Computed values

Within DFT (PBEsol), orthorhombic YB₂C (Pmma) (fixed UB₂C cell) is found to have a nearest-neighbor distance averaged over all atoms of 1.715 Å and a mean Y-site bond distance (CN = 16) of 2.702 Å.
Within MACE-MPA-0 (machine-learned potential), Nb5Mn4Cu (P4/mmm) is found to have a V/N of 14.7 Å3/atom.
Within PET-OMAD-S (machine-learned potential), trigonal W₃Si₅C₈ (P3m1) is found to have a minimum optical phonon frequency ω_min at the Γ point (imaginary modes negative) of 39.37 cm⁻¹.
Within HSE06 hybrid DFT, tetragonal Fe₉Co₂Pt (P4/mmm) is found to have a total magnetic moment per atom of 2.49 μB per atom.
cubic Li₂RhGa (F-43m) (under biaxial strain of +2.4% in the (001) plane, other dimensions fixed) was studied in DFT-LDA, where its computed E_gap equals 0.00 eV.
CaAg2SnSe4 (I-42m) was studied in PBEsol+D3, where its harmonic mean of the directional hole effective masses equals 0.331 m_0.
tetragonal Mg₂Ti₂Ir₂InAl (P-4m2) (-1% equibiaxial strain in (001)) was studied in MVS, where its harmonic mean of the directional hole effective masses equals 0.685 m_0 and its median of the energy distribution of optical transitions equals 2.791 eV.
NbSn2Te3SSe2 (Cm) was studied in r2SCAN+D3(BJ), where its V/N equals 28.9 Å3/atom.
Within PET-OMat-S (machine-learned potential), Ti4AlGeC2 (P-6m2) is found to have a V/N of 13.7 Å3/atom.
Within DFT (PBEsol), orthorhombic NbSnO₄ (Cmmm) is found to have a formation enthalpy of -2.19 eV atom⁻¹.
Fe3Sn (P63/mmc) (+0.5% uniaxial strain along [1-100]) was studied in DFT (PBEsol), where its V/N equals 13.2 Å3/atom. Measurements on unstrained Fe3Sn (P63/mmc) find a volume of 13.98 Å³/atom (diffraction).
Within r2SCAN meta-GGA, tetragonal Rh₄CoNiZn₆ (I4/mmm) is found to have a formation enthalpy of -0.33 eV atom⁻¹.
Within rVV10, orthorhombic CoC₄N₂H₄F₂ (Cmmm) (remark: not the ground state; doubtful: the run may have ended in a false, metastable or unconverged electronic or spin state) is found to have a computed E_gap of 0.17 eV.
tetragonal Ir₁₂FeCo₂ (I4/m) was studied in DFT (PBEsol), where its V/N equals 13.4 Å3/atom.
Within DFT (PBEsol), cubic TiCo₄Cu (F-43m) is found to have a formation enthalpy of -0.11 eV atom⁻¹.
Within GW (G₀W₀@HSE06), monoclinic Bi₂Si₂O₇ (C2/m) (+1% equibiaxial strain in (001)) is found to have a computed E_gap of 4.08 eV.
Within MACE-MPA-0 (machine-learned potential), tetragonal CeRuAsO (P4/nmm) is found to have a bulk modulus K of 132 GPa.
Within r2SCAN meta-GGA, cubic Cu₂MnGa (Fm-3m) is found to have a total magnetic moment per atom of 0.98 μB per atom.
tetragonal Ta₄Pd (I4/m) was studied in EAM (force field), where its C44 equals 82.57 GPa, its polycrystalline Poisson's ratio ν (Hill average) equals 0.347, its polycrystalline longitudinal sound velocity equals 4.080 km/s, its S-wave velocity of the polycrystalline material equals 1.973 km/s and its Debye temperature ΘD from the average sound velocity equals 252.5 K.
orthorhombic YCoAlGa (Cmc2₁) was studied in HSE06 hybrid DFT (remark: without LO-TO splitting), where its highest Γ-point phonon frequency equals 317 cm⁻¹.
Within r2SCAN meta-GGA, orthorhombic ScAgHfSe₄ (Imma) is found to have a formation enthalpy of -1.41 eV atom⁻¹.
monoclinic Li₂Y₂SiS₆ (Cc) was studied in HSE06 hybrid DFT, where its computed E_gap equals 3.44 eV.
monoclinic InAl₃N₄ (Pm) was studied in r2SCAN meta-GGA, where its V/N equals 11.6 Å3/atom.
Within r2SCAN meta-GGA, hexagonal ZrV₂ (P6/mmm) is found to have a N(E) within ~0.2 eV of EF of 1.477 states/eV per atom.
Within PET-MAD-S 1.6 (machine-learned potential), rhombohedral Pb₅Se₄Te (R3m) (remark: without LO-TO splitting) is found to have a highest Γ-point phonon frequency of 176 cm⁻¹.
Mn3Sn (P63/mmc) (at 6 GPa) was studied in HSE06 hybrid DFT, where its total magnetic moment per atom equals 2.59 μB per atom.
monoclinic C₂I₆Se (P2₁/m) (3 GPa) was studied in HLE17, where its computed direct gap Eg,dir equals 0.358 eV.
Within TM, tetragonal LaFe₄Al₈ (I4/mmm) (-0.75% equibiaxial strain in (001)) is found to have a computed E_gap of 0.00 eV.
Within HSE06 hybrid DFT, monoclinic Ga₂Ge₂Te₇ (C2/m) (fixed Sc₂Ge₂Te₇ cell) is found to have a computed E_gap of 0.00 eV.
Within rev-vdW-DF2, monoclinic GaSb₃S₃Te₃ (Pm) (uniaxial strain ∥ [010]: -1.5%) (remark: doubtful) is found to have an absorption index k at 589 nm of 3.790.
Cs2Hg2Br2I3Cl (Pm) was studied in SOGGA (remark: doubtful), where its harmonic mean of the directional hole effective masses equals 2.044 m_0.
Within DFT (PBEsol), scheelite YNbO₄ (+1% equibiaxial strain in (001)) is found to have a median of the energy distribution of optical transitions of 7.823 eV, an E(ε) − E(0) of 2.271 meV atom⁻¹ and an average in-plane normal stress (+ tensile, − compressive) of 3.257 GPa.